Relaxed structures from a DFT study of Cu on Mo's site in MoTe2 (P63/mmc)

They can include metastable forms and reference structures, such as a clean host or a free molecule. Learned potentials proposed many of the starting structures, and made any amorphous part.

A periodic cell (CuMo37Te76, net moment 3 μB), relaxed in r2SCAN+rVV10:
114
Lattice="-12.3977 -9.2029 0 -14.1688 6.1353 0 -7.0844 0 -14.1809" pbc="T T T"
Te -28.321 -2.087 -12.488
Te -10.672 -2.079 -12.468
Te -21.267 -1.975 -12.477
Te -17.711 -1.98 -12.487
Te -12.415 0.988 -12.492
Te -21.264 4.039 -12.459
Te -17.686 4.063 -12.476
Te -26.567 -5.128 -12.411
Te -23.011 -5.118 -12.424
Te -15.976 -5.131 -12.416
Te -19.491 -5.006 -12.355
Te -14.177 -2.057 -12.409
Te -24.804 -2.048 -12.43
Te -26.597 0.995 -12.438
Te -23.058 1.027 -12.429
Te -19.476 1.03 -12.408
Te -15.923 1.022 -12.438
Te -17.743 -8.226 -12.291
Te -8.833 0.981 -12.283
Mo -15.812 -7.205 -10.636
Cu -19.508 -7.128 -10.637
Mo -28.369 -4.087 -10.636
Mo -24.79 -4.09 -10.637
Mo -14.181 -4.121 -10.635
Mo -21.318 -3.927 -10.636
Mo -17.667 -3.922 -10.636
Mo -8.895 -1.21 -10.635
Mo -26.6 -1.053 -10.636
Mo -23.03 -1.011 -10.636
Mo -19.479 -1.04 -10.636
Mo -15.966 -1.01 -10.635
Mo -12.385 -1.005 -10.634
Mo -24.854 2.038 -10.635
Mo -21.278 2.042 -10.636
Mo -14.138 2.002 -10.636
Mo -10.768 2.019 -10.636
Mo -17.666 2.062 -10.636
Mo -19.46 4.924 -10.636
Te -17.745 -8.226 -8.982
Te -8.833 0.985 -8.988
Te -15.975 -5.131 -8.855
Te -19.491 -5.004 -8.917
Te -14.178 -2.058 -8.859
Te -19.476 1.029 -8.863
Te -14.167 4.076 -8.861
Te -23.013 -5.118 -8.849
Te -12.428 -5.142 -8.832
Te -28.322 -2.088 -8.783
Te -10.673 -2.08 -8.8
Te -24.804 -2.049 -8.843
Te -21.268 -1.975 -8.794
Te -17.711 -1.98 -8.784
Te -23.058 1.025 -8.844
Te -15.923 1.022 -8.833
Te -12.415 0.989 -8.778
Te -21.263 4.039 -8.811
Te -17.687 4.064 -8.796
Te -19.479 -7.156 -5.346
Te -15.942 -7.159 -5.345
Te -12.397 -7.156 -5.341
Te -24.796 -4.09 -5.342
Te -21.252 -4.087 -5.346
Te -17.71 -4.09 -5.346
Te -14.171 -4.089 -5.342
Te -10.627 -4.092 -5.34
Te -23.028 -1.022 -5.339
Te -19.484 -1.019 -5.339
Te -15.937 -1.021 -5.339
Te -12.398 -1.026 -5.34
Te -8.855 -1.02 -5.347
Te -5.311 -1.019 -5.345
Te -21.256 2.039 -5.343
Te -17.712 2.045 -5.341
Te -14.168 2.049 -5.34
Te -10.619 2.044 -5.348
Te -15.936 5.111 -5.338
Mo -7.084 -2.047 -3.55
Mo -14.168 -8.179 -3.546
Mo -23.023 -5.114 -3.548
Mo -19.48 -5.111 -3.549
Mo -15.939 -5.113 -3.545
Mo -12.4 -5.111 -3.543
Mo -8.858 -5.115 -3.54
Mo -24.797 -2.046 -3.544
Mo -21.256 -2.044 -3.543
Mo -17.711 -2.046 -3.546
Mo -14.17 -2.047 -3.541
Mo -10.624 -2.046 -3.546
Mo -19.483 1.024 -3.543
Mo -15.939 1.024 -3.544
Mo -12.395 1.024 -3.55
Mo -8.85 1.024 -3.547
Mo -5.313 1.024 -3.544
Mo -17.71 4.091 -3.545
Mo -14.167 4.09 -3.54
Te -21.251 -4.092 -1.752
Te -12.396 -1.019 -1.751
Te -8.851 -1.022 -1.752
Te -5.316 -1.024 -1.752
Te -10.624 2.043 -1.752
Te -15.936 -7.158 -1.746
Te -12.398 -7.156 -1.746
Te -24.792 -4.089 -1.745
Te -17.71 -4.091 -1.748
Te -14.169 -4.091 -1.742
Te -10.629 -4.089 -1.743
Te -7.086 -4.089 -1.746
Te -23.03 -1.026 -1.742
Te -19.482 -1.022 -1.749
Te -15.943 -1.021 -1.747
Te -17.711 2.046 -1.748
Te -14.165 2.042 -1.746
Te -7.083 2.049 -1.749
Te -15.94 5.117 -1.744

A periodic cell (CuMo37Te76, charge +2, net moment 1 μB), relaxed in r2SCAN+rVV10:
114
Lattice="-12.3977 -9.2029 0 -14.1688 6.1353 0 -7.0844 0 -14.1809" pbc="T T T"
Te -28.267 -2.06 -12.492
Te -10.658 -2.057 -12.496
Te -21.228 -1.971 -12.497
Te -17.692 -1.981 -12.502
Te -12.419 1.011 -12.505
Te -17.648 4.085 -12.5
Te -26.549 -5.103 -12.41
Te -23.016 -5.085 -12.443
Te -15.904 -5.091 -12.443
Te -24.766 -2.022 -12.435
Te -14.15 -2.024 -12.406
Te -26.544 1.028 -12.437
Te -23.017 1.042 -12.433
Te -19.456 1.037 -12.407
Te -15.921 1.039 -12.434
Te -21.233 4.089 -12.443
Te -17.656 -8.184 -12.272
Te -19.46 -5.058 -12.272
Te -8.864 1.022 -12.239
Cu -19.43 -7.123 -10.634
Mo -15.727 -7.135 -10.635
Mo -28.356 -4.064 -10.635
Mo -24.768 -4.06 -10.636
Mo -14.138 -4.092 -10.636
Mo -21.335 -3.908 -10.636
Mo -17.583 -3.914 -10.636
Mo -8.928 -1.192 -10.635
Mo -19.45 -1.051 -10.635
Mo -26.549 -1.024 -10.636
Mo -22.982 -1.003 -10.636
Mo -15.963 -1.003 -10.636
Mo -12.343 -0.975 -10.636
Mo -14.13 2.021 -10.636
Mo -24.794 2.076 -10.636
Mo -21.252 2.061 -10.634
Mo -17.667 2.098 -10.634
Mo -10.812 2.076 -10.635
Mo -19.379 4.957 -10.634
Te -17.656 -8.184 -8.996
Te -19.46 -5.057 -8.999
Te -8.864 1.022 -9.03
Te -14.15 -2.024 -8.865
Te -19.456 1.036 -8.862
Te -14.151 4.1 -8.861
Te -23.017 -5.084 -8.829
Te -15.904 -5.091 -8.828
Te -12.375 -5.108 -8.836
Te -28.265 -2.06 -8.779
Te -10.659 -2.058 -8.775
Te -24.764 -2.021 -8.837
Te -21.228 -1.972 -8.775
Te -17.691 -1.982 -8.769
Te -23.018 1.041 -8.837
Te -15.919 1.038 -8.837
Te -12.421 1.012 -8.766
Te -21.234 4.089 -8.826
Te -17.649 4.085 -8.768
Te -19.482 -7.159 -5.342
Te -15.945 -7.158 -5.346
Te -12.395 -7.157 -5.344
Te -24.797 -4.09 -5.34
Te -21.251 -4.089 -5.343
Te -17.713 -4.092 -5.345
Te -14.17 -4.088 -5.341
Te -10.626 -4.093 -5.337
Te -23.027 -1.021 -5.338
Te -19.483 -1.018 -5.338
Te -15.936 -1.021 -5.339
Te -12.399 -1.026 -5.335
Te -8.857 -1.017 -5.344
Te -5.312 -1.018 -5.342
Te -21.258 2.042 -5.341
Te -17.712 2.045 -5.339
Te -10.62 2.043 -5.345
Te -14.17 2.051 -5.338
Te -15.936 5.111 -5.337
Mo -14.168 -8.177 -3.551
Mo -7.086 -2.046 -3.55
Mo -23.024 -5.113 -3.547
Mo -19.48 -5.115 -3.547
Mo -15.94 -5.113 -3.546
Mo -12.399 -5.115 -3.545
Mo -8.857 -5.115 -3.538
Mo -24.798 -2.045 -3.545
Mo -21.255 -2.045 -3.544
Mo -17.711 -2.046 -3.548
Mo -14.171 -2.047 -3.54
Mo -10.624 -2.046 -3.544
Mo -19.484 1.026 -3.544
Mo -15.939 1.024 -3.543
Mo -12.396 1.026 -3.548
Mo -8.853 1.024 -3.543
Mo -5.314 1.026 -3.543
Mo -17.709 4.092 -3.544
Mo -14.167 4.092 -3.538
Te -21.251 -4.092 -1.754
Te -19.481 -1.021 -1.752
Te -12.397 -1.019 -1.753
Te -8.852 -1.023 -1.751
Te -5.317 -1.024 -1.754
Te -10.627 2.045 -1.751
Te -15.935 -7.158 -1.749
Te -12.4 -7.159 -1.749
Te -24.792 -4.087 -1.746
Te -17.711 -4.091 -1.75
Te -14.167 -4.094 -1.745
Te -10.632 -4.092 -1.744
Te -7.085 -4.087 -1.747
Te -23.029 -1.027 -1.743
Te -15.944 -1.022 -1.748
Te -17.711 2.046 -1.75
Te -14.167 2.044 -1.746
Te -7.084 2.048 -1.747
Te -15.941 5.122 -1.747

A periodic cell (CuMo17Te36, charge -3, net moment 2 μB), relaxed in r2SCAN+rVV10 with forces of up to 0.13 eV/Å left:
54
Lattice="10.6266 0 0 5.3133 9.2029 0 0 0 14.1809" pbc="T T T"
Te 8.708 0.944 1.599
Te 12.325 7.138 1.642
Te 5.256 0.987 1.653
Te 7.057 4.101 1.726
Te 8.868 7.164 1.662
Te 1.712 0.971 1.813
Te 3.466 4.062 1.821
Te 10.55 4.072 1.824
Te 5.295 7.168 1.762
Mo 6.949 2.017 3.462
Mo 5.306 5.108 3.525
Mo 8.767 5.24 3.539
Mo 7.19 8.059 3.542
Mo 14.021 8.098 3.471
Mo 10.622 8.169 3.524
Mo 3.618 1.93 3.558
Mo 12.322 5.26 3.56
Cu 11.477 2.54 3.661
Te 9.004 1.114 5.004
Te 3.496 4.076 5.276
Te 7.059 4.058 5.292
Te 5.264 7.182 5.274
Te 1.843 0.924 5.383
Te 5.361 0.998 5.372
Te 10.564 4.205 5.382
Te 8.886 7.168 5.41
Te 12.382 7.22 5.391
Te 3.537 2.035 8.815
Te 7.084 2.028 8.816
Te 10.615 2.031 8.834
Te 5.301 5.102 8.831
Te 8.84 5.099 8.819
Te 12.387 5.1 8.81
Te 7.07 8.166 8.816
Te 10.618 8.174 8.848
Te 14.159 8.182 8.812
Mo 1.783 1.004 10.617
Mo 5.311 1.036 10.629
Mo 8.833 1.006 10.631
Mo 3.52 4.075 10.622
Mo 7.085 4.07 10.62
Mo 10.619 4.102 10.619
Mo 8.831 7.14 10.622
Mo 12.409 7.137 10.621
Mo 5.301 7.165 10.62
Te 3.528 2.034 12.43
Te 7.082 2.032 12.444
Te 10.621 2.035 12.41
Te 5.3 5.102 12.411
Te 8.844 5.098 12.426
Te 12.385 5.095 12.429
Te 7.073 8.172 12.427
Te 10.617 8.165 12.404
Te 14.159 8.172 12.436

A periodic cell (CuMo37Te76, charge -1, net moment 2 μB), relaxed in r2SCAN+rVV10:
114
Lattice="-12.3977 -9.2029 0 -14.1688 6.1353 0 -7.0844 0 -14.1809" pbc="T T T"
Te -17.557 -8.304 -12.5
Te -28.279 -2.113 -12.504
Te -10.724 -2.12 -12.484
Te -9.032 0.928 -12.502
Te -12.45 0.978 -12.47
Te -17.658 4.006 -12.492
Te -21.286 4.056 -12.473
Te -26.558 -5.153 -12.408
Te -23.021 -5.101 -12.404
Te -16.045 -5.131 -12.354
Te -24.795 -2.064 -12.404
Te -21.267 -2.075 -12.392
Te -17.762 -2.055 -12.437
Te -14.224 -2.086 -12.408
Te -26.62 0.979 -12.42
Te -23.066 1.006 -12.443
Te -19.506 0.994 -12.411
Te -15.965 0.983 -12.438
Te -19.518 -5.306 -12.119
Cu -19.479 -7.888 -10.91
Mo -15.781 -7.253 -10.655
Mo -8.974 -1.128 -10.699
Mo -21.3 2.041 -10.655
Mo -19.412 4.987 -10.711
Mo -28.358 -4.114 -10.644
Mo -24.797 -4.113 -10.609
Mo -14.2 -4.132 -10.614
Mo -26.6 -1.068 -10.623
Mo -23.036 -0.998 -10.619
Mo -19.492 -1.043 -10.6
Mo -15.996 -1.026 -10.621
Mo -12.421 -1.048 -10.641
Mo -24.845 2.02 -10.634
Mo -17.708 2.03 -10.635
Mo -14.196 1.978 -10.633
Mo -10.788 2.07 -10.635
Mo -21.355 -4.047 -10.535
Mo -17.763 -3.958 -10.536
Te -8.817 1.089 -9.073
Te -17.77 -8.152 -9.042
Te -14.193 4.045 -8.853
Te -21.28 4.113 -8.906
Te -15.997 -5.169 -8.848
Te -12.43 -5.151 -8.829
Te -23.075 -5.14 -8.777
Te -28.315 -2.117 -8.779
Te -24.803 -2.053 -8.832
Te -14.206 -2.072 -8.845
Te -10.672 -2.069 -8.826
Te -21.29 -1.999 -8.782
Te -23.053 1.039 -8.829
Te -19.518 1.041 -8.849
Te -15.966 1.007 -8.821
Te -12.448 0.973 -8.81
Te -17.719 4.071 -8.826
Te -19.509 -4.931 -8.667
Te -17.728 -1.97 -8.744
Te -19.481 -7.155 -5.344
Te -15.94 -7.158 -5.34
Te -12.397 -7.16 -5.333
Te -24.799 -4.087 -5.335
Te -21.258 -4.085 -5.345
Te -17.703 -4.084 -5.348
Te -14.167 -4.089 -5.342
Te -10.63 -4.09 -5.338
Te -23.03 -1.02 -5.334
Te -19.484 -1.018 -5.34
Te -15.933 -1.021 -5.335
Te -12.397 -1.027 -5.338
Te -8.856 -1.018 -5.345
Te -5.314 -1.017 -5.345
Te -21.258 2.047 -5.342
Te -17.713 2.045 -5.339
Te -14.169 2.048 -5.339
Te -10.621 2.039 -5.345
Te -15.94 5.11 -5.336
Mo -19.478 -5.106 -3.553
Mo -14.17 -8.182 -3.538
Mo -23.024 -5.118 -3.544
Mo -15.935 -5.107 -3.542
Mo -12.4 -5.112 -3.539
Mo -8.86 -5.109 -3.539
Mo -24.795 -2.045 -3.533
Mo -21.255 -2.043 -3.542
Mo -17.709 -2.044 -3.544
Mo -14.166 -2.05 -3.538
Mo -10.625 -2.046 -3.541
Mo -7.086 -2.044 -3.547
Mo -19.487 1.025 -3.543
Mo -15.938 1.024 -3.54
Mo -12.397 1.02 -3.545
Mo -8.853 1.022 -3.543
Mo -5.315 1.025 -3.542
Mo -17.716 4.091 -3.543
Mo -14.17 4.087 -3.538
Te -21.25 -4.093 -1.752
Te -15.943 -7.151 -1.747
Te -12.399 -7.156 -1.736
Te -24.792 -4.096 -1.742
Te -17.71 -4.088 -1.746
Te -14.164 -4.093 -1.734
Te -10.632 -4.09 -1.736
Te -7.088 -4.087 -1.743
Te -23.023 -1.018 -1.741
Te -19.48 -1.021 -1.748
Te -15.939 -1.023 -1.742
Te -12.396 -1.023 -1.742
Te -8.853 -1.023 -1.746
Te -5.319 -1.021 -1.747
Te -17.714 2.044 -1.748
Te -14.167 2.042 -1.742
Te -10.626 2.041 -1.748
Te -7.084 2.054 -1.749
Te -15.945 5.109 -1.742

A periodic cell (CuMo37Te76, charge +1, net moment 2 μB), relaxed in r2SCAN+rVV10 with forces of up to 0.14 eV/Å left:
114
Lattice="-12.3977 -9.2029 0 -14.1688 6.1353 0 -7.0844 0 -14.1809" pbc="T T T"
Te -28.314 -2.094 -12.494
Te -10.732 -2.105 -12.478
Te -21.281 -2.011 -12.466
Te -17.758 -2.021 -12.474
Te -12.484 0.977 -12.501
Te -17.7 4.045 -12.49
Te -21.296 4.06 -12.462
Te -17.661 -8.243 -12.388
Te -26.589 -5.134 -12.417
Te -23.035 -5.115 -12.404
Te -16.007 -5.125 -12.397
Te -24.816 -2.056 -12.422
Te -14.229 -2.07 -12.406
Te -26.622 0.989 -12.432
Te -23.079 1.012 -12.435
Te -19.513 1.005 -12.406
Te -15.973 1.007 -12.431
Te -8.988 0.954 -12.389
Te -19.518 -5.187 -12.135
Cu -19.522 -7.605 -10.747
Mo -8.973 -1.164 -10.667
Mo -19.454 4.977 -10.664
Mo -15.806 -7.209 -10.638
Mo -28.388 -4.102 -10.637
Mo -24.824 -4.095 -10.626
Mo -14.204 -4.126 -10.623
Mo -21.36 -3.921 -10.584
Mo -17.677 -3.917 -10.58
Mo -26.605 -1.056 -10.628
Mo -19.511 -1.06 -10.614
Mo -23.039 -1.018 -10.627
Mo -16.016 -1.023 -10.624
Mo -12.432 -1.017 -10.637
Mo -24.86 2.026 -10.635
Mo -21.311 2.044 -10.644
Mo -14.183 2 -10.634
Mo -10.838 2.006 -10.642
Mo -17.723 2.057 -10.633
Te -17.745 -8.186 -8.98
Te -8.913 1.014 -8.982
Te -19.517 -4.976 -8.853
Te -14.217 -2.062 -8.851
Te -19.52 1.03 -8.856
Te -21.297 4.084 -8.857
Te -23.063 -5.135 -8.833
Te -15.978 -5.143 -8.83
Te -12.441 -5.142 -8.824
Te -28.325 -2.099 -8.776
Te -24.818 -2.053 -8.831
Te -10.705 -2.077 -8.811
Te -23.072 1.031 -8.835
Te -15.971 1.022 -8.831
Te -12.475 0.976 -8.777
Te -17.726 4.071 -8.799
Te -14.203 4.067 -8.849
Te -21.297 -1.968 -8.749
Te -17.739 -1.973 -8.738
Te -19.479 -7.157 -5.338
Te -15.939 -7.16 -5.334
Te -12.396 -7.159 -5.333
Te -24.798 -4.089 -5.333
Te -21.25 -4.089 -5.341
Te -17.709 -4.091 -5.341
Te -14.167 -4.088 -5.337
Te -10.627 -4.091 -5.335
Te -23.03 -1.02 -5.329
Te -19.483 -1.017 -5.334
Te -15.934 -1.02 -5.333
Te -12.397 -1.027 -5.332
Te -8.855 -1.021 -5.338
Te -5.312 -1.019 -5.337
Te -21.258 2.045 -5.336
Te -17.713 2.046 -5.335
Te -10.621 2.041 -5.342
Te -14.17 2.05 -5.333
Te -15.938 5.11 -5.331
Mo -14.166 -8.18 -3.538
Mo -23.022 -5.114 -3.544
Mo -19.478 -5.11 -3.544
Mo -15.936 -5.109 -3.541
Mo -12.398 -5.112 -3.54
Mo -8.859 -5.109 -3.535
Mo -24.797 -2.045 -3.534
Mo -21.254 -2.043 -3.541
Mo -17.709 -2.045 -3.544
Mo -14.167 -2.048 -3.536
Mo -10.624 -2.046 -3.538
Mo -7.086 -2.045 -3.542
Mo -19.486 1.027 -3.539
Mo -15.939 1.025 -3.538
Mo -12.396 1.024 -3.544
Mo -8.852 1.024 -3.542
Mo -5.314 1.024 -3.538
Mo -17.712 4.091 -3.538
Mo -14.168 4.092 -3.534
Te -15.937 -7.155 -1.744
Te -12.397 -7.155 -1.739
Te -24.79 -4.092 -1.74
Te -21.25 -4.092 -1.75
Te -17.708 -4.089 -1.745
Te -14.163 -4.094 -1.737
Te -10.633 -4.091 -1.738
Te -7.087 -4.088 -1.74
Te -23.024 -1.023 -1.739
Te -19.48 -1.022 -1.748
Te -15.942 -1.023 -1.744
Te -12.396 -1.02 -1.746
Te -8.852 -1.021 -1.745
Te -5.317 -1.024 -1.746
Te -17.713 2.044 -1.744
Te -14.166 2.043 -1.742
Te -10.625 2.043 -1.749
Te -7.084 2.05 -1.745
Te -15.942 5.115 -1.739

A periodic cell (CuMo37Te76, charge +1, net moment 2 μB), relaxed in r2SCAN+rVV10:
114
Lattice="-12.3977 -9.2029 0 -14.1688 6.1353 0 -7.0844 0 -14.1809" pbc="T T T"
Te -28.284 -2.116 -12.519
Te -10.715 -2.096 -12.472
Te -21.286 -2.047 -12.463
Te -17.756 -2.045 -12.495
Te -12.462 0.969 -12.468
Te -21.3 4.043 -12.459
Te -17.686 4.008 -12.521
Te -17.599 -8.294 -12.436
Te -26.589 -5.157 -12.429
Te -23.053 -5.157 -12.399
Te -15.975 -5.145 -12.447
Te -24.81 -2.088 -12.439
Te -14.215 -2.081 -12.424
Te -26.604 0.973 -12.444
Te -23.073 0.991 -12.442
Te -19.513 0.984 -12.422
Te -15.972 0.975 -12.436
Te -19.502 -5.162 -12.287
Te -8.879 0.977 -12.29
Mo -15.797 -7.226 -10.703
Mo -28.392 -4.116 -10.66
Mo -19.434 4.933 -10.699
Mo -24.828 -4.121 -10.629
Mo -14.197 -4.136 -10.648
Mo -21.34 -3.996 -10.604
Mo -17.678 -3.977 -10.628
Mo -8.966 -1.194 -10.627
Mo -26.594 -1.086 -10.648
Mo -19.505 -1.083 -10.633
Mo -16.014 -1.07 -10.638
Mo -23.046 -1.048 -10.637
Mo -12.433 -1.043 -10.632
Mo -24.848 2.015 -10.643
Mo -21.302 2.016 -10.649
Mo -17.724 2.03 -10.647
Mo -14.198 1.99 -10.636
Mo -10.804 1.982 -10.6
Cu -20.032 -6.897 -10.49
Te -17.823 -8.165 -9.154
Te -15.969 -5.186 -8.871
Te -14.22 -2.094 -8.854
Te -8.994 0.92 -8.851
Te -19.513 0.998 -8.863
Te -21.266 4.059 -8.857
Te -14.219 4.056 -8.857
Te -12.439 -5.167 -8.847
Te -23.078 -5.14 -8.821
Te -19.513 -5.025 -8.845
Te -28.346 -2.106 -8.819
Te -24.826 -2.073 -8.838
Te -10.72 -2.114 -8.794
Te -21.295 -2.01 -8.788
Te -17.747 -2.033 -8.77
Te -23.07 1.001 -8.845
Te -15.984 0.984 -8.843
Te -12.504 0.96 -8.781
Te -17.721 4.053 -8.817
Te -19.475 -7.158 -5.349
Te -15.942 -7.159 -5.346
Te -12.397 -7.158 -5.341
Te -24.799 -4.088 -5.339
Te -21.255 -4.084 -5.344
Te -17.707 -4.091 -5.343
Te -14.17 -4.089 -5.343
Te -10.627 -4.092 -5.339
Te -23.027 -1.018 -5.337
Te -19.484 -1.016 -5.339
Te -15.938 -1.02 -5.339
Te -12.401 -1.025 -5.337
Te -8.856 -1.02 -5.344
Te -5.31 -1.013 -5.345
Te -21.255 2.046 -5.343
Te -17.713 2.05 -5.341
Te -10.626 2.047 -5.348
Te -14.173 2.053 -5.338
Te -15.94 5.114 -5.336
Mo -19.481 -5.113 -3.551
Mo -7.083 -2.042 -3.55
Mo -8.854 1.027 -3.551
Mo -14.17 -8.176 -3.545
Mo -23.027 -5.111 -3.547
Mo -15.938 -5.114 -3.545
Mo -12.4 -5.113 -3.545
Mo -8.857 -5.11 -3.54
Mo -24.797 -2.044 -3.542
Mo -21.255 -2.04 -3.544
Mo -17.711 -2.044 -3.547
Mo -14.171 -2.047 -3.542
Mo -10.627 -2.044 -3.544
Mo -19.484 1.028 -3.544
Mo -15.942 1.025 -3.543
Mo -12.4 1.026 -3.549
Mo -5.313 1.027 -3.542
Mo -17.713 4.095 -3.542
Mo -14.171 4.094 -3.537
Te -21.25 -4.091 -1.756
Te -17.71 -4.091 -1.751
Te -19.479 -1.018 -1.752
Te -12.398 -1.019 -1.752
Te -8.852 -1.018 -1.754
Te -5.317 -1.02 -1.75
Te -10.627 2.043 -1.755
Te -7.086 2.049 -1.751
Te -15.937 -7.155 -1.744
Te -12.396 -7.156 -1.746
Te -24.793 -4.087 -1.743
Te -14.167 -4.093 -1.743
Te -10.631 -4.09 -1.745
Te -7.084 -4.084 -1.747
Te -23.027 -1.022 -1.743
Te -15.942 -1.022 -1.747
Te -17.712 2.048 -1.748
Te -14.168 2.045 -1.746
Te -15.942 5.122 -1.744

A periodic cell (CuMo17Te36, charge +1, net moment 2 μB), relaxed in r2SCAN+rVV10 with forces of up to 0.13 eV/Å left:
54
Lattice="10.6266 0 0 5.3133 9.2029 0 0 0 14.1809" pbc="T T T"
Te 5.308 0.946 1.645
Te 8.898 7.145 1.592
Te 7.082 4.052 1.731
Te 5.307 7.111 1.721
Te 12.354 7.144 1.662
Te 1.807 0.88 1.817
Te 3.507 4.039 1.784
Te 10.547 4.149 1.803
Te 8.93 1.026 1.942
Mo 3.659 1.929 3.531
Mo 6.925 2.014 3.531
Cu 10.798 2.129 3.538
Mo 5.342 5.092 3.531
Mo 12.371 5.208 3.531
Mo 8.712 5.294 3.538
Mo 7.191 7.912 3.526
Mo 14.107 8 3.532
Mo 10.596 8.144 3.531
Te 8.925 1.022 5.127
Te 1.805 0.883 5.243
Te 3.506 4.037 5.278
Te 7.08 4.051 5.336
Te 10.546 4.157 5.271
Te 5.31 7.112 5.337
Te 5.309 0.946 5.415
Te 12.352 7.143 5.401
Te 8.888 7.161 5.472
Te 3.552 2.041 8.823
Te 7.101 2.041 8.826
Te 10.641 2.043 8.822
Te 5.321 5.106 8.825
Te 8.864 5.106 8.829
Te 12.41 5.107 8.822
Te 7.091 8.177 8.83
Te 10.64 8.179 8.842
Te 14.183 8.182 8.823
Mo 1.785 1.025 10.621
Mo 5.33 1.031 10.621
Mo 8.878 1.026 10.62
Mo 3.555 4.088 10.619
Mo 7.096 4.088 10.62
Mo 10.644 4.089 10.618
Mo 5.326 7.155 10.62
Mo 8.865 7.155 10.62
Mo 12.422 7.153 10.62
Te 3.552 2.042 12.416
Te 7.102 2.041 12.416
Te 10.64 2.043 12.417
Te 5.321 5.106 12.414
Te 8.864 5.104 12.409
Te 12.409 5.106 12.416
Te 7.092 8.176 12.412
Te 10.642 8.175 12.4
Te 14.182 8.181 12.415

A periodic cell (CuMo37Te76, charge +1, net moment 2 μB), relaxed in r2SCAN+rVV10 with forces of up to 0.12 eV/Å left:
114
Lattice="-12.3977 -9.2029 0 -14.1688 6.1353 0 -7.0844 0 -14.1809" pbc="T T T"
Te -28.305 -2.104 -12.468
Te -10.697 -2.095 -12.504
Te -21.273 -1.999 -12.491
Te -17.726 -2.033 -12.489
Te -12.451 0.959 -12.511
Te -17.679 4.036 -12.492
Te -26.575 -5.155 -12.413
Te -15.975 -5.157 -12.438
Te -23.033 -5.133 -12.429
Te -24.797 -2.07 -12.444
Te -14.192 -2.083 -12.396
Te -26.592 0.978 -12.434
Te -23.064 1.013 -12.433
Te -19.494 1.001 -12.414
Te -15.949 0.997 -12.437
Te -21.268 4.056 -12.43
Te -17.697 -8.256 -12.329
Te -19.516 -5.068 -12.346
Te -8.885 0.974 -12.253
Cu -19.487 -7.193 -10.637
Mo -15.818 -7.199 -10.634
Mo -14.196 -4.165 -10.635
Mo -28.378 -4.133 -10.634
Mo -24.803 -4.103 -10.639
Mo -17.662 -3.991 -10.637
Mo -21.335 -3.94 -10.642
Mo -8.987 -1.229 -10.632
Mo -26.561 -1.071 -10.635
Mo -19.491 -1.076 -10.64
Mo -23.036 -1.033 -10.64
Mo -15.999 -1.033 -10.637
Mo -12.374 -1.028 -10.635
Mo -24.844 2.048 -10.634
Mo -21.289 2.015 -10.636
Mo -17.695 2.043 -10.637
Mo -14.155 1.973 -10.636
Mo -10.843 2 -10.637
Mo -19.399 4.931 -10.632
Te -8.888 0.979 -9.016
Te -17.698 -8.258 -8.942
Te -23.032 -5.13 -8.851
Te -19.519 -5.07 -8.933
Te -14.194 -2.083 -8.875
Te -19.493 0.998 -8.862
Te -14.172 4.049 -8.859
Te -15.975 -5.156 -8.833
Te -12.423 -5.159 -8.835
Te -28.303 -2.104 -8.798
Te -24.791 -2.072 -8.831
Te -10.698 -2.096 -8.761
Te -21.272 -2.002 -8.791
Te -17.728 -2.032 -8.787
Te -23.062 1.006 -8.842
Te -15.95 0.997 -8.835
Te -12.448 0.959 -8.761
Te -17.678 4.03 -8.777
Te -21.267 4.051 -8.837
Te -19.478 -7.156 -5.343
Te -15.938 -7.159 -5.341
Te -12.395 -7.155 -5.338
Te -24.798 -4.09 -5.338
Te -21.252 -4.088 -5.345
Te -17.71 -4.089 -5.343
Te -14.17 -4.087 -5.337
Te -10.627 -4.093 -5.335
Te -23.026 -1.022 -5.338
Te -19.481 -1.019 -5.34
Te -15.935 -1.02 -5.337
Te -12.398 -1.024 -5.334
Te -8.854 -1.016 -5.345
Te -5.309 -1.019 -5.341
Te -21.257 2.042 -5.341
Te -17.711 2.046 -5.337
Te -10.618 2.045 -5.345
Te -14.17 2.051 -5.335
Te -15.935 5.113 -5.335
Mo -7.085 -2.044 -3.55
Mo -14.165 -8.177 -3.544
Mo -23.022 -5.111 -3.547
Mo -19.479 -5.11 -3.548
Mo -15.939 -5.112 -3.543
Mo -12.399 -5.11 -3.541
Mo -8.856 -5.114 -3.54
Mo -24.794 -2.044 -3.541
Mo -21.252 -2.042 -3.546
Mo -17.709 -2.043 -3.545
Mo -14.169 -2.044 -3.539
Mo -10.621 -2.043 -3.544
Mo -19.483 1.026 -3.543
Mo -15.937 1.025 -3.541
Mo -12.394 1.027 -3.546
Mo -8.849 1.025 -3.545
Mo -5.31 1.026 -3.543
Mo -17.707 4.093 -3.541
Mo -14.166 4.094 -3.536
Te -21.25 -4.09 -1.754
Te -12.393 -1.019 -1.75
Te -8.85 -1.021 -1.75
Te -5.316 -1.024 -1.753
Te -10.623 2.045 -1.752
Te -7.081 2.05 -1.751
Te -15.935 -7.158 -1.745
Te -12.396 -7.156 -1.745
Te -24.79 -4.089 -1.743
Te -17.71 -4.089 -1.749
Te -14.169 -4.091 -1.742
Te -10.628 -4.089 -1.744
Te -7.085 -4.087 -1.748
Te -23.024 -1.027 -1.743
Te -19.481 -1.022 -1.75
Te -15.94 -1.022 -1.746
Te -17.711 2.044 -1.748
Te -14.165 2.045 -1.744
Te -15.939 5.12 -1.741
